When a freestanding sheet of Cu2Sb2Se5 (space group C2/m, No. 12) (1 layer) is calculated with HSE06+D3(BJ), the calculated band gap is 0.0 eV.
We ran HSE06 on the point defect Pd_{Pt} (6-fold site) in La3Pt4Ga4 (space group C2/m, No. 12) (1 in 12) and found that its density of states within about 0.4 eV of the Fermi level is 0.397 states/eV per atom.
We ran PBEsol on Zr4Pd3PtSnGeSi2 (space group Cm) and found that its volume is 19 Å³ per atom.
We ran vdW-DF3-opt1 on a Ti4SiC2As(11-20) slab (space group P-6m2, No. 187) (4.6 Å film) (remark: doubtful: it includes the strain energy of another functional's geometry) and found that its surface energy is 2.5 J/m².
When the point defect Sn_{In} in In4PAsSb2 (space group I-42m, No. 121) (1 in 16) is calculated with r²SCAN, the lattice constant a is 6.347 Å, the lattice constant c is 12.43 Å, the mean distance from the doped site to its 4 nearest neighbours is 2.743 Å and the change in volume per atom is 0.557 %.
When the neutral point defect V_{Pt} (site 3 of 3) in Pt5AgZn6 (space group Cmmm, No. 65) (36-atom cell) is calculated with rev-vdW-DF2, the density of states within about 0.4 eV of the Fermi level is 0.232 states/eV per atom.
We ran MN15 on TeO2 (space group C2/c, No. 15) and found that its calculated widest gap near the Fermi level is 5.524 eV and its calculated gap between filled and empty levels is 5.524 eV. In experiments on TeO2 (P43212), the band gap is 3.69 eV (powder, 295 K, diffuse reflectance).
When the neutral point defect Ti_{In} in Ti3In (space group Pm-3m, No. 221) (32-atom cell) is calculated with PBEsol, the density of states within about 0.4 eV of the Fermi level is 1.318 states/eV per atom.
We ran r²SCAN+SOC on the point defect Cu_{Ag} (site 2 of 4) in AgAl (space group Fmm2, No. 42) (1 in 12) and found that its substitution energy is -0.1 eV.
We ran PBEsol on the point defect Zn_{Hg} in AgHg2AlSe4 (space group I-42m, No. 121) (1 in 8) and found that its substitution energy is -0.9 eV.
We ran PBEsol on Cl substituting for Te in K2PtTe2 (space group C2/m) (1 in 14) (remark: doubtful: this method may have relaxed the cell to another structure than the given one) and found that its substitution energy is -0.1 eV.
When the point defect Ge_{Al} (site 5 of 6) in Al3N2P (space group Cm, No. 8) (1 in 36) is calculated with MS1 (remark: doubtful: it includes the strain energy of another functional's geometry), the substitution energy is 3.0 eV.
When Y2Se2Te (space group Immm) is calculated with WC (remark: doubtful), the hole mass (harmonic mean over directions) is 0.310 m_e.
When the (110) surface of HfTiMoNi (space group F-43m) (6.6 Å film) is calculated with HSE06, the density of states within about 0.2 eV of the Fermi level is 0.643 states/eV per atom.
When the point defect Si_{Ga} in LaAuGa2 (space group R-3m, No. 166) (1 in 16) is calculated with mBEEF, the density of states within about 0.4 eV of the Fermi level is 0.431 states/eV per atom.
We ran optPBE-vdW on a CoPt2(001) slab (space group Cmcm, No. 63) (5.7 Å film) and found that its density of states within about 0.2 eV of the Fermi level is 1.430 states/eV per atom, its spin polarisation near the Fermi level is -41.72 % and its largest spin moment on one atom is 1.955 μB.
We ran BEEF-vdW on Sn14SiC (space group I-42m) (remark: doubtful: it includes the strain energy of another functional's geometry) and found that its energy of mixing from Sn7Si and Sn7C in the P-4m2 structure is -16.34 meV/atom.
We ran r²SCAN+SOC on Pb substituting for Sb (site 2 of 2) in La8Sb5Te (space group I-4) (1 in 10) and found that its density of states within about 0.4 eV of the Fermi level is 0.915 states/eV per atom.
We ran PBEsol on the point defect Cd_{Zn} in TiZnGa (space group P63/mmc, No. 194) (25% Cd) (remark: doubtful: the average over energy may be far from the value at the Fermi level itself, and can even change the other way) and found that its density of states within about 0.4 eV of the Fermi level is 0.519 states/eV per atom.
We ran HSE06 on Ag6Cu3AlIn2 (space group C2/m, No. 12) and found that its density of states within about 0.4 eV of the Fermi level is 0.250 states/eV per atom.
We ran PBEsol on a TiV2Cr(110) slab (space group P4/mmm, No. 123) (8.3 Å film) and found that its work function is 4.6 eV.
We ran LDA on the point defect Mo_{Al} in D03 Fe3Al (1 in 8) (remark: doubtful: it includes the strain energy of another functional's geometry) and found that its substitution energy is 0.8 eV.
When a V2IrTe6(100) slab (space group C2/m, No. 12) (9.6 Å film) is calculated with r²SCAN, the density of states within about 0.2 eV of the Fermi level is 0.707 states/eV per atom, the spin polarisation near the Fermi level is 37.28 % and the largest spin moment on one atom is 2.159 μB.
We ran r²SCAN on a neutral Zn-on-Sn antisite in BeZnSn2As4 (space group I-42m) (32-atom cell, from the pure elements) and found that its defect formation energy is 1.1 eV.